DFT results

## rosiaite-type SrSb<sub>2</sub>O<sub>6</sub>
PBE+D3(BJ) results
calculated E<sub>g</sub>: 3.03 eV
observed: band gap 5.0 eV (powder, optical)

## TiSi2C3 (I-4m2)
PBEsol results
remark: doubtful
CBM effective mass: 0.30 m_e

## epsilon-TiH<sub>2</sub> (I4/mmm, no. 139)
r2SCAN results
mass per unit volume: 3.877 g/cm³
average distance from each atom to its closest neighbor: 1.910 angstrom
lattice parameter along the a axis: 3.200 angstrom
c-axis lattice parameter: 4.174 angstrom
shortest Ti nearest-neighbor distance: 1.910 angstrom
observed: density 3.9 g/cm³ (tetragonal), a = 4.44 Å (ε, face-centred tetragonal, face-centred tetragonal cell, cathodically formed hydride layer)

## hexagonal PtSn
PET-MAD-S 1.6 (machine-learned potential) results
volume: 20.3 Å³/atom
observed: volume 19.78 Å³/atom (diffraction)

## ZnSe, -2% biaxial strain in the (001) plane
PET-OMat-S+D3(BJ) (machine-learned potential) results
elastic strain energy: 4.410 meV per atom
mean biaxial stress (tension positive): -1.591 GPa

## ordered Mg<sub>0.75</sub>Zn<sub>0.25</sub>F<sub>2</sub> (Immm, no. 71)
PBEsol results
bulk modulus: 104 GPa

## rock-salt PbSe (Fm-3m), -1.5% biaxial strain in the (111) plane, other dimensions held
PBEsol results
average distance from each atom to its closest neighbor: 3.017 angstrom
minimum distance from Pb to its nearest neighbors: 3.017 angstrom
longest center-to-vertex distance in the Pb coordination polyhedron: 3.017 angstrom

## LaNi<sub>2</sub>B<sub>2</sub>C (I4/mmm, no. 139)
PBEsol results
remark: without LO-TO splitting
top zone-centre optical mode: 1275 cm-1